DFT results

indium gallium oxide InGaO3 (space group R32); HSEsol; calculated band gap: 2.92 eV; vs experiment: InGaO3 (β-Ga2O3 type, C2/m): band gap 3.3 eV (approximate)
iron chromium silicide FeCrSi2 (space group P21), +3% [100] uniaxial strain, lateral dimensions fixed; rSCAN; magnetization M: 0.47 μB/atom
Ti6CN5 (space group P2/m); PBE (remark: doubtful: it includes the strain energy of another functional's geometry); E_form: -1.60 eV/atom
ordered Ba0.5Sr0.5TiO3 (space group R3m), biaxially strained by -3% in the (0001) plane, cell otherwise fixed; PBE; E(ε) − E(0): 26.27 meV/atom; mean in-plane normal stress in the tension-positive convention: -11.65 GPa
hcp niobium; PBEsol; mass density: 8.579 g/cm^3; mean NN distance: 2.833 Å; unit-cell parameter a: 2.833 Å; c: 5.176 Å; mean distance d_avg of the 12 nearest atoms from the Nb site: 2.947 Å; vs experiment: Nb (Im-3m): density 8.5 g/cm³ (298 K)
MnFe2Ni9 (space group P-3m1); PET-OMat-S (machine-learned potential); B0: 179 GPa
Cs2LiMnF6 (space group Fm-3m); PET-OMat-S (machine-learned potential); lowest zone-center optical phonon frequency (negative if imaginary): -556.7 cm-1
PbSi5N8 (space group Pm); PBEsol; calculated minimum direct band gap: 1.670 eV
Li8HfO6 (space group R-3), +2.4% biaxial strain in the (0001) plane; PBEsol; unit-cell parameter a: 5.572 Å; c: 15.12 Å; mass density: 4.045 g/cm^3; mean NN distance: 1.959 Å; minimum first-shell distance around Li: 1.916 Å; longest Li–X distance (X = first-shell neighbor): 2.633 Å
iron lead tantalum oxide FePb2TaO6 (space group Fm-3m); LDA; highest spin moment of any atom: 3.920 μ_B; vs experiment: FePb2TaO6 (alloy, R3m): ordered moment 3.08 μB (for Fe, 10 K, neutron powder diffraction)
intermetallic Ca2GaPb (space group Amm2); PBE+D3(BJ) (remark: doubtful: it includes the strain energy of another functional's geometry); E_form: -0.53 eV/atom
lithium manganese chloride Li6MnCl8 (space group Fm-3m); PBE; highest spin moment of any atom: 4.435 μ_B